Compound, Space group, Case, Method, Remark, Result, measured
Nb3TaO8, C222, -, PET-OMAD-S (machine-learned potential), -, volume 11.8 Å³/atom, -
LuPtBi, P-43m, -, GGA-PBEsol, -, energy relative to the F-43m order 251.0 meV/atom, -
MgAl2HfO6, Pmma, Pmma order with 67% unlike pairs, GGA-PBE, -, formation energy -3.00 eV/atom, -
Al3P2As, Imm2, -1% uniaxial strain along [001], HSE06@PBE, -, theoretical band gap 2.12 eV, -
SnSSe, -, free-standing 2D crystal, RPBE, -, theoretical smallest direct gap 1.397 eV, -
NaLiNb2O6, R3, -, GW (G0W0 from PBE), -, theoretical smallest direct gap 4.650 eV, -
BN, "P-6m2, no. 187", +1.5% (0001) biaxial strain, HSE06@PBE, -, theoretical smallest direct gap 5.675 eV, "BN (hexagonal (layered), P63/mmc): smallest direct gap 6.42 eV (film, 300 K, photocurrent excitation spectroscopy)"
H4PF, "P63mc, no. 186", -, GGA-PBE, -, lowest optical phonon at the zone centre (negative if imaginary) 32.53 cm⁻¹; mean electronic relative permittivity 2.078; long-wavelength refractive index (mean over directions) 1.442; birefringence (extraordinary less ordinary index) -0.001, -
Cs4SbFeO5, "Cm, no. 8", -, PBE+U, -, largest spin moment on one atom 4.090 μB, -
HfGe4SiN8, "C2/m, no. 12", -, GGA-PBEsol, doubtful, formation energy -0.42 eV/atom, -
SrZrCo4Ge4, "C2/m, no. 12", +2.25% (010) biaxial strain, GGA-PBEsol, -, lattice constant a 11.06 Å; lattice constant b 3.821 Å; lattice constant c 7.965 Å; density 7.444 g/cm³; mean distance to the nearest neighbour 2.440 Å; shortest distance from Ge to its first shell of neighbours 2.284 Å, -
FeNbSe4, "P2/m, no. 10", at 1 GPa, GGA-PBEsol, -, density of states within about 0.2 eV of the Fermi level 0.642 states/eV per atom; largest spin moment on one atom 0.000 μB, -
Co3Pt3Cu2, R3m, -, r²SCAN, -, density of states within about 0.2 eV of the Fermi level 0.657 states/eV per atom; spin polarisation near the Fermi level -47.40 %; largest spin moment on one atom 2.161 μB, -
GaTaC2, "P63mc, no. 186", -, GGA-PBE, without LO-TO splitting, highest zone-center phonon 823 cm-1, -
InAl2As3, "P3m1, no. 156", -, GW (G0W0 from PBE), -, theoretical smallest direct gap 1.387 eV, -
Sn3GeTe4, "R3m, no. 160", -1.2% (10-10) biaxial strain, GGA-PBEsol, -, volume 29.6 Å³/atom, -
Bi, -, sheet, vdW-DF-cx, "doubtful: the k-points may have missed a band edge, or a crossing of bands", ionization potential 3.89 eV, -
Pd3FeSn2, "Pnma, no. 62", -, GGA-PBE, -, lattice constant a 7.389 Å; lattice constant b 3.124 Å; lattice constant c 17.83 Å, -
WSe2, -, free-standing 2D crystal, LAK, -, electron affinity 3.64 eV, -
TiSiO4, "Cmmm, no. 65", -, GGA-PBE, -, volume 9.3 Å³/atom, -
3R-MoS2, "R3m, no. 160", -, GGA-PBE, -, theoretical band gap 0.77 eV, -
rock-salt CrN, Fm-3m, -, PET-OMat-S (machine-learned potential), not the ground state, shear modulus (Hill average) 136.0 GPa; Young's modulus (Hill average) 332.8 GPa; elastic constant C11 452.6 GPa; elastic constant C12 74.10 GPa; elastic constant C44 108.8 GPa; Poisson's ratio (Hill average) 0.223, "Young's modulus 400 GPa (298 K); CrN (Fm-3m): C11 540 GPa (film, X-ray diffraction strain analysis of a polycrystalline coating), Poisson's ratio 0.22 (film)"
Cu6TeSe5, "P3m1, no. 156", -2% (0001) biaxial strain, PET-MAD-S 1.6 (machine-learned potential), -, "energy relative to the unstrained cell 6.752 meV/atom; mean in-plane stress, positive in tension -2.667 GPa", -
Al2SeS, "R3m, no. 160", at 4.5 GPa, r2SCAN+rVV10, -, electron effective mass 0.42 m_e, -